{"formula": "ordered In₀.₅Ga₀.₅N", "sg": "P6₃mc", "case": "external pressure of 8 GPa", "xc": "PBE", "V/N [Å³/atom]": 12.4}
{"formula": "Tl₂GeCl₃I₃", "sg": "R3m", "case": "biaxial ε∥ = -1.5%, (0001) plane", "xc": "rev-vdW-DF2", "V/N [Å³/atom]": 31.8}
{"formula": "ordered Zr₀.₅Ti₀.₅O₂", "sg": "I4̄m2", "case": "biaxial ε∥ = -1%, (001) plane", "xc": "LDA", "V/N [Å³/atom]": 12.4}
{"formula": "Cs₂Sn₂Cl₃Br₃", "sg": "P4̄m2", "xc": "PET-OMat-S (machine-learned potential)", "V/N [Å³/atom]": 38.6}
{"formula": "InGe", "sg": "F4̄3m", "xc": "PBEsol", "V/N [Å³/atom]": 28.6}
{"formula": "Au₂CuSn₃", "sg": "P3̄m1", "xc": "SevenNet-l3i5 (machine-learned potential)", "V/N [Å³/atom]": 22.3}
{"formula": "ordered Cd₀.₇₅Zn₀.₂₅Se", "sg": "Pm", "case": "+0.8% [100] uniaxial strain", "xc": "LDA", "V/N [Å³/atom]": 26.1}
{"formula": "InAgP₂O₆", "sg": "C2", "xc": "MACE-MPA-0+D3(BJ) (machine-learned potential)", "V/N [Å³/atom]": 13.9}
{"formula": "Pt₃Ni₂Ge₂Si₃", "sg": "Cmmm", "case": "external pressure of 4 GPa", "xc": "PBE+D3(BJ)", "V/N [Å³/atom]": 14.1}
{"formula": "Ru4GeSi", "sg": "P-6m2", "case": "at 6 GPa", "xc": "PBEsol", "V/N [Å³/atom]": 13.1}
{"formula": "Co₂TlS₂", "sg": "I4/mmm", "xc": "PBEsol", "V/N [Å³/atom]": 16.9, "observed": "volume = 18.13 Å³/atom (diffraction)"}
{"formula": "K₂Na₂OI₂", "sg": "I4/mmm", "case": "external pressure of 2 GPa", "xc": "PBEsol", "V/N [Å³/atom]": 27.7}